First-principles data

spinel CdIn2O4, (111) biaxial strain, ε = +2.4%
functional: HSE06 hybrid DFT
calculated band gap: 2.34 eV

trigonal Co2Ni intermetallic in P-3m1, No. 164
functional: vdW-DF2
calculated band gap: 0.00 eV

monoclinic Ca2InSbO6 in C2/m, No. 12, (100) biaxial strain, ε = -0.8%
functional: r2SCAN+D3(BJ)-ATM
calculated band gap: 2.98 eV
expt.: unstrained Ca2InSbO6 (P21/c): band gap 4.5 eV (powder, diffuse reflectance)

Nb3B2 in P4/mbm
functional: r2SCAN+D3(BJ)+SOC
calculated band gap: 0.00 eV
expt.: band gap 0 eV (metallic, no gap)

Ag2Si in R-3m, on the lattice of Li2Si
functional: HSE06 hybrid DFT
calculated band gap: 0.00 eV

tetragonal barium hafnium oxide (Ba3Hf2O7) in I4/mmm, No. 139, (100) biaxial strain, ε = +0.75%
functional: r2SCAN meta-GGA
calculated band gap: 4.19 eV

orthorhombic Mo3Ag intermetallic in Immm, No. 71
functional: r2SCAN+SOC
calculated band gap: 0.00 eV

tetragonal Mg3Sc4Ir intermetallic in P4/mmm, No. 123
functional: PBEsol+SOC
calculated band gap: 0.00 eV

cubic ordered V3Ge0.5Sn0.5 in Pm-3, No. 200
functional: HSE12s
calculated band gap: 0.00 eV

orthorhombic scandium hafnium oxide (Sc2HfO5) in Cmcm, No. 63
functional: HSE06 hybrid DFT
calculated band gap: 6.55 eV

cubic Ge2Si in Fm-3m, No. 225
functional: HISS
calculated band gap: 0.00 eV

monoclinic MnRh2 intermetallic in C2/m, No. 12, lattice fixed to that of MnPd2
functional: HSE06 hybrid DFT
calculated band gap: 0.00 eV

AlAsO4 in F-43m
functional: QSGW
calculated band gap: 9.56 eV

trigonal beryllium cadmium zinc selenide (Be3CdZn2Se6) in P3m1, No. 156
functional: evGW0@PBEsol
calculated band gap: 2.49 eV

rhombohedral ordered Sc0.5Al0.5N in R-3m, No. 166, (0001) plane strained biaxially by +3%, remaining dimensions unchanged
functional: HSE06 hybrid DFT
calculated band gap: 1.61 eV

orthorhombic SiC in Cmmm, No. 65, under 3 GPa
functional: BEEF-vdW
calculated band gap: 0.00 eV
expt.: SiC (8-layer polytype, P63mc) at ambient pressure: band gap 2.8 eV (optical)